First-principles data

- Ga₃Al₂BP₆ [P3m1]: GGA-PBEsol atomic volume 19 Å³ per atom
- Ba₂STe [P4/mmm]: PET-MAD-S 1.6 (machine-learned potential) E − E(R3̄m) 54.70 meV/atom
- BaIn2Se4 [I422]: DD-PBE0 computed energy gap 3.1 eV; vs experimental value: BaIn2Se4 (Fddd): band gap = 2.62 eV (single crystal, 11 K, optical energy gap)
- Al₂BiSbTe₄ [P2/m], at 1 gigapascals: GGA-PBEsol (remark: without LO-TO splitting) top zone-centre optical mode 257 cm⁻¹
- HfPdCuSi₂ [I4̄m2]: MACE-MPA-0 (machine-learned potential) heat of formation -0.6 eV/atom
- Zr2SnN [P63/mmc]: GGA-PBEsol bulk elastic modulus 152 GPa
- TiPdIn [Cmcm]: AM05 (remark: doubtful: it includes the strain energy of another functional's geometry) heat of formation -0.4 eV/atom
- Fe₃Ga [Immm], uniaxial strain ∥ [010]: -1%: TM near-Fermi-level density of states (DOS, window half-width ≈ 0.2 eV) 0.567 states/eV per atom, ⟨vF⟩ 3.804 10⁵ m/s, spin polarization P close to the Fermi level -22.49 %, maximum local spin moment 2.420 μB; vs experimental value: unstrained Fe3Ga (Fm-3m): ordered moment = 1.5 μB (for Fe, 298 K, site A)
- ScPtAg [I4mm]: HISS atomic volume 18 Å³ per atom
- ZrSnTe₄ [P3m1]: rVV10 minimum optical phonon frequency ω_min at the Γ point (imaginary modes negative) 15.10 cm⁻¹
- Al₅As₂Sb₃ [I4̄m2], biaxial ε∥ = +2%, (001) plane: MS0 computed minimum direct band gap 1.247 eV
- Ta2W3Mo4 [P-3m1]: r2SCAN meta-GGA atomic volume 16 Å³ per atom
- Nb₂MoPt [P4/mmm]: HSE06 hybrid DFT computed energy gap 0.0 eV
- KSeO₂F [P2₁/m], +1.6% [100] uniaxial strain, lateral dimensions fixed: OFR2 computed energy gap 3.2 eV
- AuCu₃O₂ [P2]: HISS computed minimum direct band gap 2.521 eV, hole effective mass (harmonic mean over directions) 0.458 m₀
- Li₃PS₃ [R3m]: DD-r²SCANH computed minimum direct band gap 4.362 eV
- In₂CdF₄ [I4/mmm], biaxial ε∥ = +3.6%, (001) plane: optB88-vdW minimum optical phonon frequency ω_min at the Γ point (imaginary modes negative) 48.94 cm⁻¹
- CuAl2-type CuIn2 [I4/mcm]: HSE06 hybrid DFT computed energy gap 0.0 eV
- Sc₂Cu₃RhSi₄ [C222]: LAK near-Fermi-level density of states (DOS, window half-width ≈ 0.4 eV) 0.405 states/eV per atom
- PdCu₂ [I4/mmm]: HSE06 hybrid DFT computed energy gap 0.0 eV
- In₄AlP₄Sb [R3m]: r²SCAN+rVV10+SOC heat of formation -0.3 eV/atom
- ScHfN [P6̄m2]: r2SCAN meta-GGA atomic volume 15 Å³ per atom
- YPt₅ [F4̄3m], in the unit cell of YAu₅: WC computed energy gap 0.0 eV
- Sn₃Si₂Ge [Imm2]: GFN1-xTB (tight binding) minimum optical phonon frequency ω_min at the Γ point (imaginary modes negative) 24.12 cm⁻¹